Simulation summary

[DFT (PBE)] HfO₆Sr₂Ti [#38] (remark: doubtful): average volume per atom = 14 Å³ per atom
[GFN1-xTB (tight binding)] CN₂Ti₃ [#12], under biaxial strain of -1% in the (001) plane: average volume per atom = 9 Å³ per atom
[SevenNet-l3i5 (machine-learned potential)] In2GeSiO7 [Cm]: frequency of the lowest Γ-point optical mode (negative values denote imaginary frequencies) = 96.15 cm^-1
[GLLB-SC] ZnTe [F-43m], -1% biaxial strain in the (111) plane: theoretical Eg = 1.8 eV; vs measured: unstrained ZnTe (F-43m): band gap 2.2 eV (approximate)
[DFT (PBE)] NbS₂ (niobium disulfide), 2D slab: frequency of the lowest Γ-point optical mode (negative values denote imaginary frequencies) = 204.2 cm^-1
[r2SCAN meta-GGA] Ga2Al2N3Sb [Pm], -1.5% biaxial strain in the (001) plane: longest N–neighbour distance in the first coordination sphere = 1.962 Å
[DFT (PBEsol)] defect chalcopyrite CdGa2Se4 [I-4], +4.5% biaxial strain in the (001) plane, other dimensions held: average electron effective mass = 0.13 mₑ; vs measured: unstrained CdGa2Se4 (I-4): electron mass 0.14 m_e (single crystal, 13 K, analysis of measured exciton spectra)
[HSE06 hybrid DFT] HfSiTe (hafnium silicon telluride) [#129]: theoretical Eg = 0.0 eV